First-principles data

Co4RuSi5 [P4/m, No. 83] was studied in r2SCAN meta-GGA (remark: doubtful: it includes the strain energy of another functional's geometry), where its formation energy equals -0.3 eV per atom. CaFeIrGe2 [C2, No. 5] was studied in DFT (PBEsol) (remark: doubtful: it relaxed to a cell whose proportions differ from the given one's by over 8%), where its formation energy equals -0.5 eV per atom. Within r2SCAN meta-GGA, MnPt3O6 [Cmmm, No. 65] (remark: not the ground state) is found to have a formation energy of -0.9 eV per atom. Y3RhZn2 [P4/mmm] was studied in HSE06 hybrid DFT (remark: doubtful: it includes the strain energy of another functional's geometry), where its formation energy equals -0.6 eV per atom. SmIr3B [Pm-3m, No. 221] was studied in DFT (PBEsol), where its formation energy equals -0.4 eV per atom. MgHg2WN4 [I-42m, No. 121] was studied in WC, where its formation energy equals -0.3 eV per atom. Within WC, PtCuAl [Imma, No. 74] (remark: doubtful: it includes the strain energy of another functional's geometry) is found to have a formation energy of -0.4 eV per atom. BaMgAg2Nb2O8 [P-3, No. 147] was studied in TM (remark: doubtful: it includes the strain energy of another functional's geometry), where its formation energy equals -2.2 eV per atom. Within AM05, CoAg2CuSn4 [P3m1, No. 156] (remark: doubtful: it includes the strain energy of another functional's geometry) is found to have a formation energy of 0.0 eV per atom. Within MS1, Ti4CdSiC2 [P-6m2, No. 187] is found to have a formation energy of -0.7 eV per atom. Within MS-B86bl, Hf7Rh6 [R-3m, No. 166] (remark: doubtful: it includes the strain energy of another functional's geometry) is found to have a formation energy of -0.8 eV per atom. Within r2SCAN meta-GGA, La4IrSeS2 [P2/m, No. 10] is found to have a formation energy of -2.0 eV per atom. Ta2GaC MAX phase [P6_3/mmc, No. 194] was studied in DFT (PBEsol), where its formation energy equals -0.6 eV per atom. Within revTPSS, Ag3CuTl4Te8 [P-4, No. 81] (remark: doubtful: it includes the strain energy of another functional's geometry) is found to have a formation energy of 0.0 eV per atom. TiMoNiSi3 [Amm2, No. 38] was studied in r2SCAN meta-GGA, where its formation energy equals -0.4 eV per atom. Within r2SCAN meta-GGA, Zr2InN [P63/mmc] is found to have a formation energy of -1.3 eV per atom. Within BEEF-vdW, LaPtGeSi [Cmcm, No. 63] is found to have a formation energy of -1.0 eV per atom. Within DFT (PBEsol), In3Ga2P2As3 [R3m] is found to have a formation energy of -0.2 eV per atom. ScTlSe2O8 [P-3m1, No. 164] was studied in DFT (PBEsol), where its formation energy equals -1.4 eV per atom. Ba2Y2Sn2O [I4/mmm, No. 139] was studied in MACE-MPA-0+D3(BJ) (machine-learned potential), where its formation energy equals -1.5 eV per atom. Ru3Co4Sn2 [P-3m1, No. 164] was studied in DFT (PBEsol) (remark: not the ground state), where its formation energy equals 0.2 eV per atom. TaNbO5 [Pm, No. 6] was studied in LAK (remark: doubtful: it includes the strain energy of another functional's geometry), where its formation energy equals -3.1 eV per atom. AsTe2 [R-3m, No. 166] was studied in HSE06+D3(BJ), where its formation energy equals 0.1 eV per atom. Within HSE06 hybrid DFT, TiAg [P4/mmm, No. 123] is found to have a formation energy of 0.2 eV per atom. When TiAg (P4/nmm) is measured, the formation enthalpy is -3.199 kJ/mol (powder, direct synthesis calorimetry).